Ag2PbO2 (C2/c, No. 15) was studied in r²SCAN+rVV10, where its volume equals 17.1 Å^3/atom. Measurements on Ag2PbO2 (C2/c) find a volume of 17.34 Å³/atom (diffraction).
Within r²SCAN+rVV10, Fe2VSe3 (Pmmn) is found to have a sliding energy barrier of 6.37 meV/Å^2 and an interlayer slip barrier (harder-to-shear interface if there are two) of 6.37 meV/Å^2.
A (1 0 0)-oriented surface of kyawthuite (BiSbO4) was studied in r²SCAN (remark: may be polar), where its surface energy γ equals 1.69 J m-2.
Within HSE06, Ga3AlP4 (I-42m, No. 121) is found to have a computed smallest valence-to-conduction band separation at the same k-point of 2.29 eV and a computed Eg (with SOC) of 2.24 eV.
Within r²SCAN+D4, Bi(N3)3 (P-1) is found to have a ρ of 4.06 g/cc and an energy relative to competing phases of 576 meV per atom.
a spiroffite-type Co2Te3O8(1 1 1) slab was studied in r²SCAN+U, where its H adsorption energy at an anion site equals 0.71 eV.
Within r²SCAN, a Ba3FeTa2O9(01-12) slab (P-3m1, No. 164) is found to have a surface energy γ of 0.99 J m-2.
Ag2P3O9 (P63/mcm, No. 193) was studied in r²SCAN (remark: the magnetic order is undecided), where its magnetic moment equals 0.07 μB per atom.
Within r²SCAN+U, Bi2MgMnO6 (R3, No. 146) is found to have a rigidity modulus of 61 GPa and an elastic modulus of 155 GPa.
Within r²SCAN, GdFe4Al8 (I4/mmm, No. 139) is found to have a ρ of 5.19 g/cc, an energy relative to competing phases of -28 meV per atom, a cohesion energy of 4.33 eV per atom and a N(EF) of 0.46 per eV per atom.
Interstitial S in Zr8C3N2 (C2/m) was studied in r²SCAN, where its Eb of one added S atom equals 3.20 eV, its relaxation volume of one S interstitial equals 10.9 Å³ and its net cell magnetic moment change ΔM for one added S atom equals 0.00 μ_B.
Ca3Cu2Pb2As4 (P-3m1) was studied in r²SCAN, where its ρ equals 5.96 g/cc, its energy relative to competing phases equals -1 meV per atom, its cohesion energy equals 3.65 eV per atom and its N(EF) equals 0.04 per eV per atom.
a MnFeCo2(2 2 1) slab (P4/mmm, No. 123) was studied in r²SCAN, where its surface energy γ equals 2.71 J m-2.
Within r²SCAN+rVV10, Cd8Te7Se (F-43m, No. 216) is found to have a ΔHf of -0.54 eV per atom.
Within r²SCAN, GdHfRh2 (P4/mmm, No. 123) is found to have a ΔHf of -0.86 eV per atom.
β-ZrMo2O8 was studied in r²SCAN, where its rigidity modulus equals 46 GPa and its elastic modulus equals 120 GPa.
ZrTiW4 (F-43m, No. 216) was studied in RPBE, where its DFT-RPBE adsorption energy E_ads of H equals -0.74 eV, its DFT-RPBE OH adsorption energy equals -1.895 eV and its relative adsorption energy Ead(H) − Ead(OH) at the RPBE level equals 1.16 eV.
MnI2 (P-3m1, No. 164) was studied in HSE06, where its computed bandgap energy equals 3.63 eV. When MnI2 (P-3m1) is measured, the band gap is 4.4 eV (film, 1 layer, scanning tunnelling microscopy and spectroscopy).
Within r²SCAN+rVV10, InSnF3 (Cm, No. 8) is found to have a bulk modulus of 11 GPa.
TbNiBi (F-43m, No. 216) was studied in r²SCAN (remark: 4f moments left out), where its magnetic moment equals 0.00 μB per atom.
Within r²SCAN, a Mg3ZrCd4(1 1 2) slab (P4/mmm, No. 123) (remark: on (112), next to Zr) is found to have a DFT-r2SCAN reaction barrier for H2 dissociation from the adsorbed molecular precursor of 0.16 eV and a r2SCAN transition-state energy for H2 dissociation of -0.39 eV.
Within r²SCAN+rVV10, a ThBi(3 2 1) slab (Pm-3m, No. 221) is found to have a surface energy γ of 0.93 J m-2.
Within r²SCAN+rVV10, a BiSnSe2I(0 0 1) slab (Pnma, No. 62) is found to have a surface energy γ of 0.16 J m-2.
Within r²SCAN, Sr12LaLu23O48 (Cm, No. 8) is found to have a magnetic moment of 0.00 μB per atom.